Calculated properties

Calculations on NaMoF6 (Fm-3m) with r²SCAN yield an average volume per atom of 17.9 Å³ per atom. Experimentally, it has a volume of 17.19 Å³/atom (diffraction). Calculations on Sn2SbSe2I3 (Cmc21) with DD-RSH-CAM with spin-orbit coupling yield a computed bandgap of 1.53 eV. Experiment gives Sn2SbSe2I3 (phase not stated) a band gap of 1.22 eV.